Calculated properties

## BaAl$_2$Te$_4$ (Fddd)
HSE06 results
calculated band gap E$_g$: 2.43 eV

## AgCl (P63/mmc)
HSE06 results
calculated minimum vertical gap between the valence and conduction bands: 2.81 eV
observed: AgCl (Fm-3m): smallest direct gap 5.1 eV (roughly, at an unstated temperature, from the absorption edge)

## BaPd$_2$Sn(110) surface (Pnma)
r²SCAN results
WF: 3.24 eV

## YCuI4 (C2/m)
DD-r2SCANH with spin-orbit coupling results
offset of the lowest direct gap above the band gap computed with DD-r²SCANH: 0.00 eV